With r2SCAN meta-GGA, we obtain for ScVCo2Sb2 (Pmn21) an ε_∞ of 19.9, an ionic part of the relative permittivity of 10.9, a refractive index of 4.46, a refractive index anisotropy (Δn) of 0.049, a below-bandgap Fresnel reflectance of 0.402 and a clamped-ion polarisability of 21.1 Å³ per formula unit.

With r2SCAN meta-GGA, we obtain for Ca2MgMoO6 (C2/m) an ε_∞ of 4.51, an ionic part of the relative permittivity of 26.4, a refractive index of 2.12, a refractive index anisotropy (Δn) of 0.025, a below-bandgap Fresnel reflectance of 0.129 and a clamped-ion polarisability of 14.9 Å³ per formula unit.

With r2SCAN and HSE06, we obtain for ZnRuTaO6 (P42nm) an ε_∞ of 6.63, an ionic part of the relative permittivity of 27.6, a refractive index of 2.57, a refractive index anisotropy (Δn) of 0.086, a below-bandgap Fresnel reflectance of 0.194 and a clamped-ion polarisability of 15.5 Å³ per formula unit.

Calculations on CaAl12Si4O27 (P-3) with r2SCAN meta-GGA yield an ε_∞ of 3.06, an ionic part of the relative permittivity of 8.44, a refractive index of 1.75, a refractive index anisotropy (Δn) of 0.000, a below-bandgap Fresnel reflectance of 0.074 and a clamped-ion polarisability of 37.9 Å³ per formula unit.

Calculations on Sr2AgCuSe2F2 (P-4m2) with r2SCAN meta-GGA (remark: has imaginary modes) yield an ε_∞ of 5.19, a refractive index of 2.28, a refractive index anisotropy (Δn) of 0.314, a below-bandgap Fresnel reflectance of 0.152, a clamped-ion polarisability of 21.4 Å³ per formula unit and a maximum polar-mode LO frequency ω_LO of 372 1/cm.

Calculations on SrPdWO6 (P312) with HSE06 hybrid DFT yield an ε_∞ of 4.73, a refractive index of 2.18, a refractive index anisotropy (Δn) of 0.581, a below-bandgap Fresnel reflectance of 0.137 and a clamped-ion polarisability of 16.7 Å³ per formula unit.

With r2SCAN+rVV10 and HSE06, we obtain for PaBr4 (I41/amd) (remark: has imaginary modes) an ε_∞ of 4.39, an ionic part of the relative permittivity of 7.80, a refractive index of 2.10, a refractive index anisotropy (Δn) of 0.152, a below-bandgap Fresnel reflectance of 0.125 and a clamped-ion polarisability of 19.8 Å³ per formula unit.

Calculations on RhGeSbO6 (P-31c) with r2SCAN meta-GGA yield an ε_∞ of 5.93, an ionic part of the relative permittivity of 5.25, a refractive index of 2.44, a refractive index anisotropy (Δn) of 0.040, a below-bandgap Fresnel reflectance of 0.175 and a clamped-ion polarisability of 13.9 Å³ per formula unit.

With r2SCAN meta-GGA, we obtain for half-Heusler TiPtGe an ε_∞ of 17.4, an ionic part of the relative permittivity of 5.01, a refractive index of 4.18, a refractive index anisotropy (Δn) of 0.000, a below-bandgap Fresnel reflectance of 0.377 and a clamped-ion polarisability of 10.6 Å³ per formula unit.

Calculations on Ba2CaO3 (P-3m1) with r2SCAN meta-GGA yield an ε_∞ of 3.87, an ionic part of the relative permittivity of 31.5, a refractive index of 1.97, a refractive index anisotropy (Δn) of 0.002, a below-bandgap Fresnel reflectance of 0.106 and a clamped-ion polarisability of 13.0 Å³ per formula unit.

With r2SCAN meta-GGA, we obtain for MgAgAs-type ScAuSn an ε_∞ of 18.2, an ionic part of the relative permittivity of 1.65, a refractive index of 4.27, a refractive index anisotropy (Δn) of 0.000, a below-bandgap Fresnel reflectance of 0.385 and a clamped-ion polarisability of 13.7 Å³ per formula unit.

With r2SCAN meta-GGA, we obtain for Al4SnO7 (Pmn21) an ε_∞ of 3.04, an ionic part of the relative permittivity of 4.08, a refractive index of 1.74, a refractive index anisotropy (Δn) of 0.047, a below-bandgap Fresnel reflectance of 0.074 and a clamped-ion polarisability of 15.7 Å³ per formula unit.

Calculations on Ba2SeS (R-3m) with HSE06 hybrid DFT yield an ε_∞ of 4.50, a refractive index of 2.12, a refractive index anisotropy (Δn) of 0.002, a below-bandgap Fresnel reflectance of 0.129 and a clamped-ion polarisability of 17.7 Å³ per formula unit.

Calculations on KSeO2F (P21/m) with r2SCAN meta-GGA yield an ε_∞ of 2.43, an ionic part of the relative permittivity of 3.54, a refractive index of 1.56, a refractive index anisotropy (Δn) of 0.102, a below-bandgap Fresnel reflectance of 0.048 and a clamped-ion polarisability of 7.06 Å³ per formula unit.

With HSE06 hybrid DFT, we obtain for Sr2MgSbAs (Cmc21) an ε_∞ of 7.94, a refractive index of 2.82, a refractive index anisotropy (Δn) of 0.044, a below-bandgap Fresnel reflectance of 0.227 and a clamped-ion polarisability of 26.0 Å³ per formula unit.

With r2SCAN+U and HSE06, we obtain for BaSr2CrF8 (P-1) an ε_∞ of 2.19, an ionic part of the relative permittivity of 5.15, a refractive index of 1.48, a refractive index anisotropy (Δn) of 0.018, a below-bandgap Fresnel reflectance of 0.037 and a clamped-ion polarisability of 13.4 Å³ per formula unit.

Calculations on Dion–Jacobson CsBa2Nb3O10 with HSE06 hybrid DFT yield an ε_∞ of 4.14, a refractive index of 2.03, a refractive index anisotropy (Δn) of 0.126, a below-bandgap Fresnel reflectance of 0.116 and a clamped-ion polarisability of 30.5 Å³ per formula unit.

With r2SCAN and r2SCAN+rVV10, we obtain for phosphenic fluoride (P212121) an ε_∞ of 2.32, an ionic part of the relative permittivity of 2.13, a refractive index of 1.52, a refractive index anisotropy (Δn) of 0.076, a below-bandgap Fresnel reflectance of 0.043 and a clamped-ion polarisability of 3.53 Å³ per formula unit.

With r2SCAN and r2SCAN+rVV10, we obtain for BaGaAlS4 (P4/nbm) an ε_∞ of 4.39, an ionic part of the relative permittivity of 3.41, a refractive index of 2.10, a refractive index anisotropy (Δn) of 0.132, a below-bandgap Fresnel reflectance of 0.125 and a clamped-ion polarisability of 22.5 Å³ per formula unit.

Measurements on MoO3 (Pnma) find an electronic permittivity of 5.7 and a refractive index of 2.3. With r2SCAN meta-GGA, we obtain for molybdenum(VI) oxide (Pnma) (remark: has imaginary modes) an ε_∞ of 5.25, an ionic part of the relative permittivity of 44.9, a refractive index of 2.29, a refractive index anisotropy (Δn) of 0.502, a below-bandgap Fresnel reflectance of 0.154 and a clamped-ion polarisability of 7.73 Å³ per formula unit.

Calculations on In2ZrF6 (C2/m) with r2SCAN and r2SCAN+rVV10 (remark: has imaginary modes) yield an ε_∞ of 3.43, an ionic part of the relative permittivity of 19.4, a refractive index of 1.85, a refractive index anisotropy (Δn) of 0.280, a below-bandgap Fresnel reflectance of 0.089 and a clamped-ion polarisability of 17.5 Å³ per formula unit.

Calculations on Mg2CdZnO4 (I-42m) with r2SCAN meta-GGA yield an ε_∞ of 3.69, an ionic part of the relative permittivity of 3.69, a refractive index of 1.92, a refractive index anisotropy (Δn) of 0.026, a below-bandgap Fresnel reflectance of 0.099 and a clamped-ion polarisability of 11.5 Å³ per formula unit.

Calculations on potassium hexafluoroaurate (R-3m) with HSE06 hybrid DFT yield an ε_∞ of 2.39, a refractive index of 1.55, a refractive index anisotropy (Δn) of 0.054, a below-bandgap Fresnel reflectance of 0.046 and a clamped-ion polarisability of 9.13 Å³ per formula unit.

Calculations on CoP2 (P21/c) with r2SCAN meta-GGA yield an ε_∞ of 21.1, an ionic part of the relative permittivity of 8.42, a refractive index of 4.60, a refractive index anisotropy (Δn) of 0.217, a below-bandgap Fresnel reflectance of 0.413 and a clamped-ion polarisability of 8.06 Å³ per formula unit.

With r2SCAN meta-GGA, we obtain for maricite-type AgMgVO4 an ε_∞ of 4.35, an ionic part of the relative permittivity of 14.2, a refractive index of 2.08, a refractive index anisotropy (Δn) of 0.136, a below-bandgap Fresnel reflectance of 0.124 and a clamped-ion polarisability of 10.5 Å³ per formula unit.

Calculations on CaCu2O2 (I41/amd) with r2SCAN meta-GGA yield an ε_∞ of 6.05, an ionic part of the relative permittivity of 16.1, a refractive index of 2.46, a refractive index anisotropy (Δn) of 0.116, a below-bandgap Fresnel reflectance of 0.178 and a clamped-ion polarisability of 9.77 Å³ per formula unit.

With HSE06 hybrid DFT, we obtain for KLi6BiO6 (R-3m) an ε_∞ of 3.27, a refractive index of 1.81, a refractive index anisotropy (Δn) of 0.022, a below-bandgap Fresnel reflectance of 0.083 and a clamped-ion polarisability of 15.2 Å³ per formula unit.

Calculations on lithium ytterbium sulfide (R-3m) with HSE06 hybrid DFT yield an ε_∞ of 5.30, a refractive index of 2.30, a refractive index anisotropy (Δn) of 0.201, a below-bandgap Fresnel reflectance of 0.155 and a clamped-ion polarisability of 11.1 Å³ per formula unit.

Calculations on C12H24INaO6 (R-3) with HSE06 hybrid DFT yield an ε_∞ of 2.46, a refractive index of 1.57, a refractive index anisotropy (Δn) of 0.037, a below-bandgap Fresnel reflectance of 0.049 and a clamped-ion polarisability of 31.3 Å³ per formula unit.

Calculations on NaNi(SO4)F·2H2O (P21/m) with HSE06 hybrid DFT yield an ε_∞ of 2.38, a refractive index of 1.54, a refractive index anisotropy (Δn) of 0.042, a below-bandgap Fresnel reflectance of 0.046 and a clamped-ion polarisability of 10.0 Å³ per formula unit.

As measured, CaSn(BO3)2 (R-3) has a refractive index of 1.778 (at 589 nm, in the basal plane, mineral optical data) and a size of the birefringence of 0.118 (nordenskioldine). With r2SCAN meta-GGA, we obtain for nordenskiöldine (CaSn(BO3)2) an ε_∞ of 3.09, an ionic part of the relative permittivity of 5.45, a refractive index of 1.76, a refractive index anisotropy (Δn) of 0.121, a below-bandgap Fresnel reflectance of 0.076 and a clamped-ion polarisability of 10.8 Å³ per formula unit.

Measurements on VO2 (P21/c) find an electronic permittivity of 9.7 and a refractive index of 2.76 (at 3400 nm). Calculations on VO2 (Pnma) with r2SCAN+U and HSE06 yield an ε_∞ of 4.11, an ionic part of the relative permittivity of 3.16, a refractive index of 2.03, a refractive index anisotropy (Δn) of 0.145, a below-bandgap Fresnel reflectance of 0.115 and a clamped-ion polarisability of 5.54 Å³ per formula unit.